We ran PBE+D3(BJ) on ScAuH2F2 (R3m) and found that its atomic volume is 13.5 Å3/atom.
When CN2TaV2 (No. 38) is calculated with MACE-MPA-0 (machine-learned potential), the atomic volume is 9.7 Å3/atom.
In the lab, Au (Fm-3m) shows a volume of 16.96 Å³/atom (diffraction). When face-centered cubic Au is calculated with r2SCAN, the atomic volume is 17.8 Å3/atom.
We ran r²SCAN+rVV10 on FeNbO6Sr2 (No. 123) and found that its atomic volume is 12.6 Å3/atom.
When Fe3CoS2Se2 (Pm) is calculated with PET-OMat-S (machine-learned potential), the atomic volume is 13.5 Å3/atom.
As measured, unstrained SZn (10-layer polytype, P63mc) has a volume of 19.76 Å³/atom (diffraction). We ran SevenNet-0 (machine-learned potential) on 10H-SZn (No. 186) (ε_biax = +3% in the (10-10) plane) and found that its atomic volume is 21.0 Å3/atom.
When Si2P2O (Cmc21) (-2% biaxial strain in the (001) plane) is calculated with PBE, the atomic volume is 18.3 Å3/atom.
When B4MoV (No. 187) is calculated with PBEsol, the atomic volume is 8.6 Å3/atom.
We ran PBEsol on GeNiSiTi (No. 31) and found that its atomic volume is 13.4 Å3/atom.
We ran PBEsol on Ge6Si5Sn (No. 25) and found that its atomic volume is 22.3 Å3/atom.
When unstrained O5Ta2 (Pmmm) is measured, the volume is 12.73 Å³/atom (diffraction). When O5Ta2 (No. 65) (ε_[001] = -1.6%, uniaxial) is calculated with PBE, the atomic volume is 14.0 Å3/atom.
When CrCsO3Rb (No. 64) is calculated with PBE+U, the atomic volume is 21.5 Å3/atom.
We ran PBEsol on Nb2O8TaV (No. 35) and found that its atomic volume is 11.3 Å3/atom.
We ran PBEsol on As2Cl2NbV (No. 10) (ε_biax = +3% in the (010) plane) and found that its atomic volume is 19.8 Å3/atom.
When C2WZr (No. 25) (ε_[001] = -3%, uniaxial) is calculated with MACE-MPA-0 (machine-learned potential), the atomic volume is 11.5 Å3/atom.
When PtMoSe2Te2 (P-6m2) is calculated with LDA, the atomic volume is 21.5 Å3/atom.
When AgH2AlCO5 (No. 74) is calculated with PBE+D3(BJ), the atomic volume is 10.2 Å3/atom.
When BiIn5Sb4 (No. 160) (ε_[0001] = +2.25%, uniaxial) is calculated with PET-OMAD-S+D3(BJ) (machine-learned potential), the atomic volume is 34.4 Å3/atom.
When PtNi2 (I4/mmm) is calculated with SevenNet-l3i5 (machine-learned potential), the atomic volume is 12.7 Å3/atom.
When ordered Sc0.75In0.25N (No. 166) is calculated with PET-OMat-S (machine-learned potential), the atomic volume is 11.9 Å3/atom.
When Gd5Pb3Sn (P63/mcm) is calculated with PBE+U, the atomic volume is 29.5 Å3/atom.
When ordered Hf0.25Zr0.75S2 (No. 111) (under 1.5 GPa) is calculated with PBE, the atomic volume is 20.3 Å3/atom.
We ran PBE on La2MnO6V (No. 148) and found that its atomic volume is 12.4 Å3/atom.
We ran PBE on Ta4MnP (P4/mcc) and found that its atomic volume is 16.0 Å3/atom.